DFT (r2SCAN) predicts that GdSbO3 (Pnma) has a bulk modulus K of 115 GPa.

r2SCAN+rVV10 gives orthorhombic SrAgScTe3 (#63) a bulk modulus K of 45 GPa.

r2SCAN+U gives orthorhombic MnVO3 (#63) a bulk modulus K of 119 GPa.

DFT (r2SCAN) predicts that trigonal Fe2Co3Sb (#164) has a bulk modulus K of 168 GPa.

DFT (r2SCAN) gives orthorhombic LuMnB2 (#62) a bulk modulus K of 134 GPa.

DFT (r2SCAN) gives Ba3SrAl2Os2O12 (Pn-3m) a bulk modulus K of 182 GPa.

DFT (r2SCAN) predicts that rhombohedral Ca2Hf7O16 (#148) has a bulk modulus K of 195 GPa.

DFT (r2SCAN) predicts that SrMn2As2 (P-3m1) has a bulk modulus K of 56 GPa.

DFT (r2SCAN) gives monoclinic SiO2 (#10) a bulk modulus K of 222 GPa. Measurements on SiO2 (amorphous, fused silica) find a bulk modulus of 36.6 GPa.

r2SCAN+rVV10 predicts that monoclinic Y5Mo2O12 (#12) has a bulk modulus K of 175 GPa.

r2SCAN+rVV10 gives rhombohedral BiInTeSe (#166) a bulk modulus K of 39 GPa.

r2SCAN+U gives cubic Mn3WO6 (#206) a bulk modulus K of 144 GPa.

DFT (r2SCAN) gives SrRu2As2 (I4/mmm) a bulk modulus K of 84 GPa.

DFT (r2SCAN) predicts that NaCdP (P63/mmc) has a bulk modulus K of 37 GPa.

DFT (r2SCAN) gives tetragonal BaYCuFeO5 (#99) a bulk modulus K of 125 GPa.

r2SCAN+rVV10 gives rhombohedral Sb4Te3 (#166) a bulk modulus K of 30 GPa.

r2SCAN+rVV10 predicts that tetragonal AgCu2AsS4 (#82) has a bulk modulus K of 78 GPa.

DFT (r2SCAN) predicts that Co12Rh3Pt (Imm2) has a bulk modulus K of 231 GPa.

DFT (r2SCAN) gives cubic Zr4MnRh3 (#229) a bulk modulus K of 174 GPa.

DFT (r2SCAN) gives monoclinic CeFeC2 (#9) a bulk modulus K of 142 GPa.

r2SCAN+rVV10 predicts that orthorhombic K2PrCl5 (#62) has a bulk modulus K of 24 GPa.

DFT (r2SCAN) predicts that rhombohedral ZrTi2Nb2N5 (#166) has a bulk modulus K of 299 GPa.

DFT (r2SCAN) gives orthorhombic FeMo2O4 (#46) a bulk modulus K of 181 GPa.

DFT (r2SCAN) predicts that rhombohedral SrZrO3 (#148) has a bulk modulus K of 125 GPa. Experiment gives SrZrO3 (Pnma) a bulk modulus of 157 GPa (powder, quoted from McKnight et al. and Knight and Bull).

DFT (r2SCAN) gives cubic MnSb3 (#204) a bulk modulus K of 41 GPa.

r2SCAN+U predicts that monoclinic NiO(OH) (#8) has a bulk modulus K of 111 GPa.

DFT (r2SCAN) gives monoclinic Zn3Fe2GeS8 (#7) a bulk modulus K of 41 GPa.

DFT (r2SCAN) gives tetragonal BaTi2As2 (#139) a bulk modulus K of 61 GPa.

DFT (r2SCAN) gives trigonal ScCoAsTe (#156) a bulk modulus K of 66 GPa.

DFT (r2SCAN) gives tetragonal BaCrNb4O8 (#83) a bulk modulus K of 190 GPa.

DFT (r2SCAN) gives monoclinic HB3O5 (#4) a bulk modulus K of 159 GPa.

r2SCAN+U gives cubic Fe3InO6 (#206) a bulk modulus K of 197 GPa.